HSEsol predicts that LiFePO4 (space group Pnma) has a static relative permittivity of 8.2.

PBE predicts that orthorhombic lithium metagermanate (space group Cmc2₁) has a static relative permittivity of 7.0. Experiment gives Li2GeO3 (Cmc21) a static permittivity of 9.5 (single crystal, SAW substrate).

r²SCAN+D3 gives monoclinic Ba₃V₄O₁₃ (space group C2/c) a static relative permittivity of 9.6. As measured, Ba3V4O13 (C2/c) has a static permittivity of 9.6 (polycrystal, microwave dielectric measurement).

r²SCANh predicts that orthorhombic BiMg₂VO₆ (space group Pnma) has a static relative permittivity of 11.8.

BLYP predicts that AgI (space group F-43m) has a static relative permittivity of 8.5. Experiment gives it a static permittivity of 10 (sphalerite).

LDA predicts that orthorhombic BaY₂ZnO₅ (space group Pnma) has a static relative permittivity of 19.3. Experiment gives BaY2ZnO5 (Pnma) a static permittivity of 15.4 (ceramic, at 10 GHz).

revPBE+D3 predicts that monoclinic lanthanum phosphate has a static relative permittivity of 13.1. Measurements on LaPO4 (P21/c) find a static permittivity of 11.1 (ceramic, at microwave frequency).

RPBE predicts that Na3AlF6 (space group P21/c) has a static relative permittivity of 8.2. Experimentally, Na3AlF6 (P21/c) has a static permittivity of 8.1 (cryolite).

r²SCAN+rVV10, with PBEsol+U's ε∞ gives perovskite potassium cobalt fluoride (space group Pm3̄m) a static relative permittivity of 7.0. In the lab, KCoF3 (Pm-3m) shows a static permittivity of 7.01 (infrared reflectivity fit).

r²SCAN+D3 predicts that monoclinic lithium triniobate (space group P2₁/c) has a static relative permittivity of 33.5. Experiment gives LiNb3O8 (P21/c) a static permittivity of 34.

r²SCAN0 gives orthorhombic BaTm₂ZnO₅ (space group Pnma) a static relative permittivity of 16.7. In experiments on BaTm2ZnO5 (Pnma), the static permittivity is 16.1 (at 9.9 GHz).

revPBE+D3 predicts that orthorhombic indium(I) iodide (space group Cmcm) has a static relative permittivity of 34.1. As measured, it has a static permittivity of 25.7.

revPBE predicts that zincblende gallium phosphide has a static relative permittivity of 12.9. Measurements on it find a static permittivity of 11 (zincblende, 300 K).

PBE+D3 predicts that rocksalt cesium fluoride has a static relative permittivity of 9.7. Experimentally, it has a static permittivity of 8.08 (NaCl structure, 300 K, 500 Hz to 20 MHz).

PBE+U gives scheelite calcium tungstate a static relative permittivity of 11.7. Experiment gives it a static permittivity of 10 (ceramic, microwave frequency, sintered 1150 C).

r²SCAN predicts that fluorite-type lead(II) fluoride has a static relative permittivity of 30.7. In experiments on PbF2 (Fm-3m), the static permittivity is 29.3 (cubic).

HSEsol gives BiTaO4 (space group Pnna) a static relative permittivity of 51.9. In the lab, BiTaO4 (phase not stated) shows a static permittivity of 43.5 (ceramic, at microwave frequency).

HSE06+D3 predicts that rhombohedral potassium iodate (space group R3m) has a static relative permittivity of 9.0. In the lab, KIO3 (P1) shows a static permittivity of 10 (293 K, at 100 kHz).

r²SCAN+D4 predicts that B1 magnesium oxide has a static relative permittivity of 9.6. As measured, MgO (Fm-3m) has a static permittivity of 9.6 (cubic).

r²SCAN0 predicts that orthorhombic PbCuAsS₃ (space group Pmn2₁) has a static relative permittivity of 15.6. Measurements on it find a static permittivity of 40 (seligmannite, 295 K, at 2 GHz).

r²SCAN0 predicts that Mg3(BO3)2 (space group Pnnm) has a static relative permittivity of 6.8. In experiments on it, the static permittivity is 7.2 (ceramic, at 16 GHz).

HSEsol predicts that Ba2GdNbO6 (space group I4/m) has a static relative permittivity of 44.6. In experiments on Ba2GdNbO6 (I4/m), the static permittivity is 40 (Hakki-Coleman resonator).

LDA predicts that rhombohedral perovskite praseodymium aluminate has a static relative permittivity of 22.8. In experiments on it, the static permittivity is 25.

revPBE gives griceite (lithium fluoride) a static relative permittivity of 13.2. Experiment gives it a static permittivity of 9.27 (NaCl structure).